InP [Pa-3] (in the unit cell of InAs) was studied in r2SCAN, where its calculated band gap Eg equals 0.00 eV. In the lab, unstrained InP (zincblende, F-43m) shows a band gap of 1.42 eV.
NbHfCN [R3m] was studied in r²SCAN+D3(BJ), where its cell volume per atom equals 11.4 Å³ per atom.
SnCdCu2O4 [P-3m1] (biaxial ε∥ = +1.5%, (0001) plane) was studied in LDA, where its magnetic moment per atom equals 0.06 Bohr magnetons per atom.
antifluorite Cu2Se was studied in PBEsol0 (remark: doubtful: the run may have ended in a false, metastable or unconverged electronic or spin state), where its calculated band gap Eg equals 0.58 eV. Measurements on it find a band gap of 1.2 eV (fluorite, 300 K, direct, uncertain).